Calculated properties

PBE predicts that Ba2TiSnO6 in P4/mmm has an a of 4.106 Å, a c of 8.171 Å, a crystallographic density D$_x$ of 6.476 g/cm³, a nearest-neighbor distance averaged over all atoms of 2.185 Å, a d$_{min}$(Sn–first shell) of 2.053 Å and a maximum distance from Sn to its first-shell neighbors of 2.124 Å.

PBE gives HfO2 in P42/nmc (at 8 GPa) an a of 3.552 Å, a c of 5.123 Å, a crystallographic density D$_x$ of 10.81 g/cm³, a nearest-neighbor distance averaged over all atoms of 2.061 Å, a d$_{min}$(Hf–first shell) of 2.061 Å and a maximum distance from Hf to its first-shell neighbors of 2.061 Å. Experiment gives HfO2 (phase not stated) at ambient pressure a density of 10.2 g/cm³.

PBEsol gives Ga4PN3 in P-43m (+2% biaxial strain in the (111) plane) an a of 4.790 Å, a crystallographic density D$_x$ of 5.320 g/cm³, a nearest-neighbor distance averaged over all atoms of 2.039 Å, a d$_{min}$(Ga–first shell) of 2.008 Å, a maximum distance from Ga to its first-shell neighbors of 2.240 Å and an ε$_⊥$ (normal to the (111) plane) of -0.992 %.

PBE gives Mn2Ag4GaSi in R-3m an a of 4.530 Å, a c of 22.17 Å, a crystallographic density D$_x$ of 8.084 g/cm³ and a nearest-neighbor distance averaged over all atoms of 2.761 Å.

rev-vdW-DF2 gives ordered GeS$_{0.25}$Se$_{0.5}$Te$_{0.25}$ in Pm, monoclinic (+0.5% [010] uniaxial strain) an a of 4.429 Å, a b of 3.939 Å, a c of 11.08 Å, a crystallographic density D$_x$ of 5.225 g/cm³, a nearest-neighbor distance averaged over all atoms of 2.559 Å and a d$_{min}$(Se–first shell) of 2.575 Å.

PBEsol gives ordered Hf$_{0.375}$Zr$_{0.125}$Ti$_{0.5}$Si in Pm, monoclinic an a of 6.689 Å, a b of 3.692 Å, a c of 10.18 Å, a crystallographic density D$_x$ of 6.888 g/cm³, a nearest-neighbor distance averaged over all atoms of 2.516 Å and a conventional unit cell angle β of 90.04 °.

r²SCAN predicts that In$_4$PO$_4$I in C2/m, monoclinic (+1% [100] uniaxial strain) has an a of 13.06 Å, a b of 3.698 Å, a c of 8.260 Å, a crystallographic density D$_x$ of 5.958 g/cm³, a nearest-neighbor distance averaged over all atoms of 2.263 Å and a d$_{min}$(P–first shell) of 2.646 Å.

PBE+D3(BJ) predicts that 1T-hafnium diselenide ((0001) in-plane biaxial strain of -0.5%) has an a of 3.697 Å, a c of 6.090 Å, a crystallographic density D$_x$ of 7.752 g/cm³, a nearest-neighbor distance averaged over all atoms of 2.663 Å, a d$_{min}$(Hf–first shell) of 2.663 Å and a maximum distance from Hf to its first-shell neighbors of 2.663 Å. In the lab, unstrained HfSe2 (P-3m1) shows a = 3.742, c = 6.153 Å (powder X-ray diffraction) and a density of 7.46 g/cm³.